Computed values

Crystal, Space group, System, Method, Computed E_gap [eV], expt.
MgAg2GeTe4, I-4, -, HSE06, 1.1, -
ZrSn2O6, Pnnm, -, DD-r2SCANH with spin-orbit coupling, 4.7, -
Ta2SiTe4, P21/c, -, HSE06, 0.3, -
BiGeTe3, R-3, -, HSE06, 1.1, -
orthorhombic cesium lead chloride, Pnma, -, r2SCAN+rVV10, 2.7, -
MoTeO2F6, Cm, -, HSE06, 4.4, -
CoVO4, Cmcm, -, HSE06, 3.1, -
HgAl2SnP4, I-4, start: r²SCAN, GW (G0W0@r2SCAN), 2.0, -
Re3Mo3NaTe6Se2, R3, -, HSE06, 1.4, -
ZrHfSr2Se2S4, P21/m, -, r2SCANh, 1.2, -
MoO3 (molybdenum(VI) oxide), P63, -, r2SCAN+U, 2.7, "MoO3 (Pnma): band gap 2.8 eV (powder, diffuse reflectance)"
Cs2GeICl3, Pnma, -, an optimally tuned hybrid with spin-orbit coupling, 4.4, -